DFT results

At the PET-OMat-S (machine-learned potential) level, rhombohedral Ga₃In₂PAs₄ in R3m, No. 160 shows an atomic volume of 25.5 Å³/atom.
According to SevenNet-0 (machine-learned potential), tetragonal La₂Fe₃AuSi₄ in P4̄m2, No. 115 (remark: not the ground state) has an atomic volume of 17.2 Å³/atom.
According to PET-MAD-S 1.6 (machine-learned potential), Bi4Ti3O12 in C2/m (at 12 GPa) has an atomic volume of 11.7 Å³/atom. Measurements on Bi4Ti3O12 (Fmmm) at ambient pressure find a volume of 12.97 Å³/atom (diffraction).
According to r2SCAN meta-GGA, orthorhombic Pt₂SnSi in Pmn2₁, No. 31 ((001)-plane biaxial strain: -2%) has an atomic volume of 17.0 Å³/atom.
At the DFT (PBEsol) level, hcp Co in P63/mmc (-1.2% biaxial strain in the (0001) plane) shows an atomic volume of 10.2 Å³/atom. Measurements on unstrained Co (P63/mmc) find a volume of 11.08 Å³/atom (diffraction).
At the r2SCAN meta-GGA level, cubic Na₂MoO₄ in Fd3̄m, No. 227 (-1% axial strain in the [001] direction) shows an atomic volume of 13.2 Å³/atom. In experiments on unstrained Na2MoO4 (Fd-3m), the volume is 13.50 Å³/atom (298 K, diffraction).
At the DFT (PBEsol) level, orthorhombic Sr₂Fe₂O₅ in Ima2, No. 46 (↑↓↑↓ spin stacking of (100) planes) shows an atomic volume of 13.0 Å³/atom. In the lab, Sr2Fe2O5 (Ima2) shows a volume of 13.57 Å³/atom (diffraction).
According to rev-vdW-DF2, rhombohedral SnPb₄STe₄ in R3m, No. 160 has an atomic volume of 32.3 Å³/atom.
According to GFN1-xTB (tight binding), hexagonal SiGe in P6₃/mmc, No. 194 has an atomic volume of 18.6 Å³/atom.
At the Stillinger-Weber (force field) level, trigonal Hg₂SSe in P3m1, No. 156 shows an atomic volume of 26.6 Å³/atom.
At the DFT (PBEsol) level, Mo2Co in Fm-3m shows an atomic volume of 15.1 Å³/atom.
At the DFT (PBE) level, orthorhombic Pd₄Pt₂Si₃ in Amm2, No. 38 shows an atomic volume of 14.7 Å³/atom.
At the GFN1-xTB (tight binding) level, orthorhombic WMo₂ReS₈ in Imm2, No. 44 (remark: doubtful: it relaxed to a cell whose proportions differ from the given one's by over 8%) shows an atomic volume of 17.5 Å³/atom.
According to DFT (PBEsol), orthorhombic HfTi₅Si₆ in Pmmm, No. 47 (under 5 GPa) has an atomic volume of 14.2 Å³/atom.
At the DFT (PBE) level, orthorhombic Na₃ZrF₈ in Cmcm, No. 63 shows an atomic volume of 16.2 Å³/atom.
According to DFT (PBE), monoclinic TiTa₂IrCo₈ in Cm, No. 8 has an atomic volume of 12.2 Å³/atom.